Simulation summary

zirconium carbosulfide MAX phase / r²SCAN+rVV10 / formation energy: -1.6 eV/atom
L11 PtCu / r²SCAN / formation energy: -0.2 eV/atom
orthorhombic YRu₂SiC [Cmcm] / r²SCAN / formation energy: -0.7 eV/atom
RbInTe2 [I4/mcm] / r²SCAN+rVV10 / formation energy: -0.9 eV/atom
tetragonal rubidium perrhenate [I4₁/amd] / r²SCAN / formation energy: -2.0 eV/atom [measured: RbReO4 (I41/a): formation enthalpy -1102.9 kJ/mol (298 K)]
Li2GaBi [Fm-3m] / r²SCAN+rVV10 / formation energy: -0.3 eV/atom
LiPt [P63/mmc] / r²SCAN / formation energy: -0.6 eV/atom
tetragonal BaMo₂N₄ [I4̄] / r²SCAN / formation energy: -0.6 eV/atom
InSbSe2 [R3m] / r²SCAN / formation energy: -0.3 eV/atom
orthorhombic SiOS [Cmc2₁] / r²SCAN / formation energy: -1.9 eV/atom
hexagonal lutetium hydroxide / r²SCAN / formation energy: -2.1 eV/atom
rhombohedral Ru₄AlSi₃ [R3] / r²SCAN / formation energy: -0.7 eV/atom
hexagonal LiBaP [P6̄m2] / r²SCAN+rVV10 / formation energy: -1.1 eV/atom
KNa(N3)2 [P4/mcc] / r²SCAN / formation energy: -0.1 eV/atom
orthorhombic TlPbSCl [Cmcm] / r²SCAN+rVV10 / formation energy: -0.9 eV/atom
rhombohedral LuY(BO₃)₂ [R3̄] / r²SCAN / formation energy: -3.3 eV/atom
ZrAl2 [Fd-3m] / r²SCAN / formation energy: -0.6 eV/atom [measured: ZrAl2 (P63/mmc): formation enthalpy -0.584 eV per atom (give or take 0.023, at 298 K, by solution calorimetry)]
orthorhombic TlSnBrF₂ [Ima2] / r²SCAN+rVV10 / formation energy: -1.7 eV/atom
NbSBr [R3m] / r²SCAN+D4 / formation energy: -1.2 eV/atom
trigonal NaBaPO₄ [P3m1] / r²SCAN / formation energy: -2.9 eV/atom
Lu(IO3)(OH)2 [P1] / r²SCAN+rVV10 / formation energy: -1.6 eV/atom
tetragonal NiAlSi [P4/nmm] / r²SCAN / formation energy: -0.5 eV/atom
monoclinic LiIn₃Br₆ [P2₁/c] / r²SCAN+rVV10 / formation energy: -1.0 eV/atom
tetragonal CaBeAsF [P4/nmm] / r²SCAN / formation energy: -2.1 eV/atom
monoclinic Li₂Ta₃S₆ [C2/m], non-spin-polarized / optB86b-vdW / formation energy: -1.2 eV/atom
trigonal Ge₃TeI₂Br₂ [P3̄m1] / r²SCAN+rVV10 / formation energy: -0.3 eV/atom
LiAlI4 [I-4] / DFT-LDA / formation energy: -0.8 eV/atom
monoclinic niobium oxytribromide [C2] / r²SCAN+rVV10 / formation energy: -1.6 eV/atom [measured: NbOBr3 (phase not stated): formation enthalpy -179.3 kcal/mol (298 K)]
monoclinic GaAlV₂O₈ [P2] / r²SCAN / formation energy: -2.5 eV/atom
trigonal calcium chloride iodide [P3m1] / r²SCAN / formation energy: -2.3 eV/atom
tetragonal YAsS [P4/nmm] / r²SCAN / formation energy: -1.8 eV/atom
LaTe2O5Cl [Amm2] / r²SCAN+rVV10 / formation energy: -1.9 eV/atom